[HSEsol] MgO [Fm-3m], (001) surface, 4.2 Å film: IP = 6.43 eV; vs experimental value: MgO (Fm-3m): ionisation energy 6.7 eV (MIES)
[r²SCAN] TiVSi4 [P21/m], Cr(V), 1 in 4: ΔE_sub = 1.30 eV
[LDA] Hf6Co3NiSi6 [Cm] (remark: doubtful: it includes the strain energy of another functional's geometry): ΔE_f = -0.93 eV per atom
[LDA+U] CrSBr [Pmmn], two-dimensional structure, 2 layers: maximum local spin moment = 2.985 Bohr magnetons
[GGA-PBEsol] B2 CoFe, (110) surface plane, 5.9 Å film: surface formation energy = 2.67 J/m^2
[PET-OMat-S (machine-learned potential)] Na6ZnSn2 [C2/m], (010) surface, 10.9 Å film: surface formation energy = 0.32 J/m^2
[r²SCAN] Sc4Ir7Si6 [Im-3m], neutral He(i), 34-atom cell: density of states within about 0.4 eV of the Fermi energy = 0.372 states/eV per atom
[HSE] beta-KBiS2: theoretical largest gap near E_F = 2.216 eV, theoretical energy separation between the highest filled and lowest empty states = 2.216 eV; vs experimental value: optical gap 1.55 eV (at room temperature, by diffuse reflectance, on a powder)
[PET-OMat-S (machine-learned potential)] YNbC2 [R-3m], neutral V(Y), 28-atom cell, from the pure elements: ΔE_f = 6.19 eV
[LDA] V2CO [R-3m], (11-20) surface plane, 7.3 Å film: surface formation energy = 2.87 J/m^2
[r²SCAN] CsTlClI [P4mm], (110) surface plane, 13.7 Å film: surface formation energy = 0.09 J/m^2
[PBE+D3(BJ)] NbSe2 [P63/mmc], two-dimensional structure, 2 layers: density of states within about 0.2 eV of the Fermi energy = 0.861 states/eV per atom
[MACE-MPA-0 (machine-learned potential)] HfZr2W3N6 [P3]: ΔE_f = -0.78 eV per atom
[GGA-PBEsol] rock-salt CdO: cell volume per atom = 12.9 Å3/atom; vs experimental value: volume 12.94 Å³/atom (diffraction)
[r²SCAN] tetragonal perovskite SrZrO3: cell volume per atom = 13.9 Å3/atom; vs experimental value: SrZrO3 (Pnma): volume 13.79 Å³/atom (diffraction)
[PBE+D3(BJ)] beta-CuCl, (11-20) surface plane, 3.7 Å film: IP = 4.80 eV
[MACE-MPA-0 (machine-learned potential)] CaNi2P2 [I4/mmm], neutral Ni vacancy, 25-atom cell, from the pure elements: ΔE_f = 0.88 eV
[GGA-PBEsol] Pb [Fm-3m] (remark: doubtful): density of states within about 0.4 eV of the Fermi energy = 0.489 states/eV per atom
[PET-MAD-S 1.6 (machine-learned potential)] PbCdSe2 [P3m1], neutral Cd-on-Pb antisite (site 2 of 2), 32-atom cell, from the pure elements (remark: doubtful: it includes the strain energy of another functional's geometry): ΔE_f = 0.16 eV
[MACE-MPA-0 (machine-learned potential)] ordered KPt2Se1.5S1.5 [Cm]: bulk elastic modulus = 29 GPa
[PET-OMat-S (machine-learned potential)] Al5Sb4Bi [I-4m2], Te(Bi), 1 in 5: ΔE_sub = -0.63 eV
[GGA-PBEsol] Mg3ZnSO3 [Amm2]: cell volume per atom = 11.3 Å3/atom
[GGA-PBE] Hf3SnS8 [P-3m1], neutral H interstitial, 36-atom cell, from the pure elements (remark: doubtful: it includes the strain energy of another functional's geometry): ΔE_f = 0.81 eV
[r²SCAN+SOC] NbMoS2Se2 [P-6m2], Sb(Se), 1 in 8: density of states within about 0.4 eV of the Fermi energy = 0.299 states/eV per atom